Simulation summary

At the HSE06 level, the (001) facet of CsTiTe2 (space group C2/c, No. 15) (8.8 Å slab) shows a magnetic moment of 0.25 μB per atom. At the r2SCAN level, Ga substituting for Mn in a sheet of VMn3Te8 (1 in 9) shows an energy of substitution of 1.03 eV. According to DD-r²SCANH, the point defect Si_{Te} (6-fold site) in rhombohedral Bi2Te3 (1/21 substitution) (remark: doubtful: the k-mesh, or the interpolation on it, may be too coarse) has a computed maximum gap around the Fermi energy of 0.768 eV. Measurements on undoped Bi2Te3 (rhombohedral tetradymite, R-3m) find a band gap of 0.13 eV (earlier experiments). At the SevenNet-l3i5 (machine-learned potential) level, the point defect As_{Fe} in B2 FeSi (1/16 substitution) shows an energy of substitution of 4.32 eV. At the PBEsol level, Sr4SiGeO8 (space group Cmmm, No. 65) shows a me* of 0.43 m₀. At the HSE06 level, the point defect V_{Ge}[0] (site 13 of 13) in SnGe13C2 (space group Cm, No. 8) (48-atom supercell) (remark: doubtful: a label or description may not fit the structure that was computed) shows a density of electronic states g(E) within roughly 0.4 eV on either side of the Fermi level of 0.142 states/eV per atom. At the r2SCAN level, Pd5Zn6 (space group C2/m, No. 12) shows a lattice parameter along the a axis of 7.251 angstrom, a lattice constant b of 12.86 angstrom, a unit cell dimension c of 4.297 angstrom, a calculated density of 9.505 g/cm^3, a mean nearest-neighbour distance of 2.579 angstrom and a lattice angle β of the conventional cell of 126.3 °. According to HSE06, the (101) facet of MnRh5In4 (space group P4/mmm, No. 123) (6.2 Å slab) has a magnetic moment of 0.49 μB per atom. At the PBEsol level, a neutral Pd vacancy in Sc5Pd4Ge6 (space group C2/m) (30-atom cell) shows a density of electronic states g(E) within roughly 0.4 eV on either side of the Fermi level of 0.375 states/eV per atom. At the HSE06 level, CoPtNi3Al3 (space group Pm, No. 6) shows a density of electronic states g(E) within roughly 0.4 eV on either side of the Fermi level of 0.354 states/eV per atom. At the r2SCAN level, the (100) facet of Fe2PtNi (space group I4/mmm, No. 139) (3.6 Å slab) shows a mean nearest-neighbour distance of 2.502 angstrom, a height difference between the highest and lowest nuclei in the film of 2.166 angstrom and a shortest interatomic distance of 2.501 angstrom. According to HSE06, a vanadium substitutional on germanium in half-Heusler TiPtGe (space group F-43m, No. 216) (25% V doping) has a computed maximum gap around the Fermi energy of 0.716 eV, a computed E_LUMO − E_HOMO of 0.000 eV and a largest atomic spin magnetic moment of 2.166 μB. According to HSE06, the (001) facet of Au3Sn2Ge2 (space group C2/m, No. 12) (6.2 Å slab) has a computed bandgap energy of 0.00 eV. According to HSE06, the (10-10) facet of Ti2GaC MAX phase (13.2 Å slab) has a computed bandgap energy of 0.00 eV. According to PBEsol, the point defect H_{i}[0] in BaCa4Zn (space group P4/mmm, No. 123) (24-atom host supercell, chemical potentials taken from the elemental phases) has a formation energy E_f of -0.78 eV. According to r2SCAN, the point defect V_{Cd}[0] (site 4 of 5) in Cd5ZnSe4Te2 (space group Cm, No. 8) (36-atom host supercell, chemical potentials taken from the elemental phases) has a formation energy E_f of 3.43 eV.